Calculated properties

Calculations on monoclinic MnVAs2Br2 (Pm) with DFT (PBEsol) yield a magnetic moment of 0.66 μB per atom. Calculations on beta-CuCl (+1.6% uniaxial strain along [1-100], other dimensions held) with DFT (LDA) (remark: doubtful: it includes the strain energy of another functional's geometry) yield a ΔE vs. the undeformed cell of 13.89 meV atom⁻¹. Calculations on CdPtF6 (R-3) with HSEsol yield a calculated Eg of 4.13 eV. Calculations on zinc-blende AlP (F-43m) (+2.4% biaxial strain in the (110) plane, other dimensions held) with GW (G₀W₀@PBE) yield a calculated Eg of 2.34 eV. Measurements on unstrained AlP (F-43m) find a band gap of 2.45 eV (300 K). Calculations on Sn2Ge3Si7 (Cm) with PET-MAD-S 1.6 (machine-learned potential) yield a lowest zone-center optical phonon frequency (negative if imaginary) of 44.05 1/cm. With DFT (PBEsol), we obtain for orthorhombic Ag3Sb (Pmmn) (+3% biaxial strain in the (010) plane) a DOS within ~0.2 eV of EF of 0.235 states/eV per atom, a ΔE vs. the undeformed cell of 12.47 meV atom⁻¹ and a mean in-plane normal stress in the tension-positive convention of 3.505 GPa. Calculations on monoclinic Ga2AlN3 (Cm) with MS2 yield a calculated Eg of 2.54 eV. Experimentally, Ga2AlN3 (alloy, P63mc) has a band gap of 4.09 eV (film, photoluminescence peak). Calculations on orthorhombic ZrTaNbN3 (Imm2) (+0.5% uniaxial strain along [100]) with PET-OMat-S (machine-learned potential) yield an atomic volume of 11.3 Å^3/atom.